Calculated properties

Calculations on Cs2CoP2 (Cmcm, No. 63) with r2SCAN yield a formation enthalpy of -0.46 eV/atom.
With r2SCAN, we obtain for KCd4As3 (R-3m, No. 166) a K_0 of 39 GPa.
Calculations on LiIn3As2Se2 (P-4m2, No. 115) with r2SCAN yield a formation enthalpy of -0.71 eV/atom.
With r²SCAN+D4, we obtain for AlI3 (P21/c) a formation enthalpy of -0.75 eV/atom. In the lab, it shows a formation enthalpy of -75.2 kcal/mol (298 K).
With r²SCAN+rVV10, by a search for non-collinear orders, we obtain for MgMn4Se5 (I-4, No. 82) a total magnetic moment allowing for noncollinear order of 0.00 μB per formula unit.
With r²SCAN+rVV10, we obtain for Hg4O2BrF (Cc, No. 9) a formation enthalpy of -0.67 eV/atom.
With a fit to the RPA's screening (on r²SCAN's bands), we obtain for Mg2SnS4 (I-4) a screening parameter of 1.19 Å⁻¹.
Calculations on Li2BaSnSe4 (I-42m, No. 121) with HSE06 yield a calculated min. direct gap of 2.60 eV. In experiments on Li2BaSnSe4 (I-42m), the band gap is 2.18 eV (powder).
Calculations on Sr2MnReO6 (Fm-3m, No. 225) with r²SCAN+U yield a maximum local moment m_max of 4.10 Bohr magnetons, a J_s of 0.36 T, an abs(P(E_F)) of 100 % and a FM stabilisation energy against the most favourable competing order of 101 meV per magnetic atom. In the lab, Sr2MnReO6 (double perovskite, P21/c) shows a saturation moment per atom of 0.28 μB (4.2 K, at 5 T).
Calculations on Th3PaO8 (Cmmm, No. 65) with r2SCAN yield a V/N of 14.5 Å³ per atom.
Calculations on T′-neodymium copper oxide (I4/mmm, No. 139) with HSE06 (remark: 4f levels left out) yield a calculated band gap of 2.31 eV.
With PBEsol+DMFT at 600 K, paramagnetic, we obtain for Li2CrO3 (C2/m, No. 12) (double counting: following, kelvin: 600) an E_g (DMFT, paramagnetic) of 0.0 eV, a m*/m_band (DMFT) of 5.1, a Sommerfeld coefficient γ per formula unit from DMFT of 34.0 mJ/(mol K²), a largest PM-state long-lived site magnetic moment along one axis calculated with DMFT of 1.9 Bohr magnetons and a max. local √⟨m_z²⟩ (DMFT) of 2.31 Bohr magnetons.